Calculations on Na$_{2}$CaMgAs$_{2}$ (space group P$\bar{4}$m2, tetragonal) with DFT (PBEsol) yield a Hill shear modulus of 12.67 GPa, a polycrystalline Young's modulus (Hill) of 33.23 GPa, an elastic constant C$_{11}$ of 57.97 GPa, an elastic constant C$_{12}$ of 7.62 GPa and an elastic constant C$_{13}$ of 19.12 GPa.
Calculations on Cd$_{2}$Hg$_{4}$Se$_{5}$S (space group Cm, monoclinic) with DFT (PBEsol) yield an E$_{f}$ of -0.3 eV/atom.
Calculations on Ba$_{2}$SnPbO$_{6}$ (space group C2/m, monoclinic) (uniaxially strained by +1% along [100]) with PBEsol+D3(BJ) yield a volume of 15 A^3/atom.
Calculations on Y$_{2}$AuCu (space group P4/mmm, tetragonal) with DFT (PBEsol) yield an E$_{f}$ of -0.5 eV/atom.
With DFT (r2SCAN), we obtain for CdScGaSe2Te2 (space group C2) a density ρ of 4.736 g/cc, a mean NN distance of 2.540 Å, a lattice constant a of 8.737 Å, a lattice parameter b of 11.43 Å, a lattice parameter c of 6.210 Å and an interaxial angle β in the conventional cell of 133.6 deg.
Measurements on TiS (R-3m) find a volume of 14.86 Å³/atom (diffraction). Calculations on TiS (space group P-6m2) with PET-OMat-S (machine-learned potential) yield a volume of 15 A^3/atom.
When Co4N (Pm-3m) is measured, the ordered moment is 1.75 μB (film, for Co, 17 K, polarised neutron reflectivity at 0.5 T). Calculations on antiperovskite Co$_{4}$N with DFT (r2SCAN) yield a DOS within ~0.4 eV of E$_{F}$ of 0.868 states/eV per atom, a spin polarization around the Fermi energy of -79.12 % and a maximum atom-resolved spin moment of 2.107 μB.
Calculations on Zr$_{2}$Cr$_{3}$Ir (space group R$\bar{3}$m, rhombohedral) with DFT (PBEsol) yield an elastic constant C$_{33}$ of 345.8 GPa, an elastic constant C$_{44}$ of 70.43 GPa, a ν$_{H}$ of 0.360, a longitudinal wave velocity of the polycrystalline aggregate of 5.600 km s⁻¹, a polycrystalline transverse sound velocity of 2.615 km s⁻¹ and a θ$_{D}$ from elastic constants of 355.3 K.
Calculations on Mg$_{2}$CdZn$_{2}$Se$_{5}$ (space group R3m, rhombohedral) (lattice parameters set to Mg$_{2}$CdZn$_{2}$S$_{5}$ values) with hybrid DFT (HSE06) yield a theoretical energy band gap of 2.7 eV.
Calculations on CsKScInCl$_{6}$ (space group R3, rhombohedral) with SCAN+rVV10 yield an E$_{f}$ of -2.1 eV/atom.
Calculations on Ti4NbCo (space group P4/mmm) with hybrid DFT (HSE06) yield a magnetic moment per atom of 0.2 μB per atom.
Calculations on ScAlN2 (space group P-4m2) (at 3 GPa) with DFT (PBEsol) yield a volume change of -1.697 %.